Simulation summary

Ti2Pt2PbSi (R3m)
functional: revTPSS
average volume per atom: 18.5 A^3/atom

Cd4HgS4Se (R3m)
functional: r2SCAN0+SOC
average volume per atom: 25.8 A^3/atom

15R-zinc sulphide (R3m)
functional: Stillinger-Weber (force field)
average volume per atom: 19.7 A^3/atom
lab value: volume = 19.85 Å³/atom (15-layer polytype, diffraction)

Ta4AuC2P (P-6m2)
functional: DFT (LDA)
average volume per atom: 13.6 A^3/atom

Mo (Im-3m)
functional: DFT (LDA)
average volume per atom: 15.1 A^3/atom
lab value: volume = 15.59 Å³/atom (diffraction)

Al3BN3Sb (P3m1)
functional: OFR2
average volume per atom: 12.9 A^3/atom

Nb5Mo3 (P4/mmm), at 4.5 GPa
functional: DFT-PBEsol
average volume per atom: 16.3 A^3/atom

PdZnSb2 (P-3m1)
functional: DFT-PBEsol
average volume per atom: 21.1 A^3/atom

Heusler MnCo2Sn, +1.5% biaxial strain in the (001) plane
functional: DFT-PBEsol
average volume per atom: 13.0 A^3/atom
lab value: unstrained MnCo2Sn (Fm-3m): volume = 13.57 Å³/atom (diffraction)

In4S4TeSe (Imm2)
functional: DFT (LDA)
average volume per atom: 29.3 A^3/atom

TiGeO4 (I-4m2), -3.6% biaxial strain in the (110) plane
functional: SevenNet-l3i5 (machine-learned potential)
average volume per atom: 11.0 A^3/atom

CaLaAgCu (F-43m)
functional: DFT (LDA)
average volume per atom: 22.7 A^3/atom

half-Heusler ZrRhBi, +2% biaxial strain in the (001) plane
functional: optB88-vdW
average volume per atom: 22.8 A^3/atom

LiAlS2 (lithium aluminum disulfide) (R-3m)
functional: B1WC
average volume per atom: 19.0 A^3/atom

AuCu (Pmmn)
functional: vdW-DF3-opt2
average volume per atom: 14.6 A^3/atom
lab value: AuCu (P4/mmm): volume = 14.39 Å³/atom (diffraction)

AuZn5 (P-62m), at 10 GPa
functional: DFT-PBEsol
average volume per atom: 13.3 A^3/atom

La3YAl8 (P3m1)
functional: DFT-r2SCAN
average volume per atom: 22.0 A^3/atom

TaP (tantalum phosphide) (Pnma)
functional: AM05
average volume per atom: 15.6 A^3/atom

Rb2NbSeBr3Cl2 (Fmm2)
functional: DFT-PBEsol
average volume per atom: 30.4 A^3/atom

MgAg2Al2 (C2/m)
functional: DFT-r2SCAN
average volume per atom: 17.4 A^3/atom

Pt3Zn (I4/mmm)
functional: DFT-PBEsol
average volume per atom: 14.6 A^3/atom
lab value: Pt3Zn (Pm-3m): volume = 14.75 Å³/atom (diffraction)

NaAg2ScCl6 (R-3), -2% uniaxial strain along [1-100]
functional: DFT-r2SCAN
average volume per atom: 23.8 A^3/atom

Al2S2Te (I4_1md)
functional: DFT-r2SCAN
remark: doubtful: two programs disagree under PBEsol
average volume per atom: 25.7 A^3/atom

Zr3Ag3Cu2 (P-62m)
functional: DFT-HSE06
average volume per atom: 18.4 A^3/atom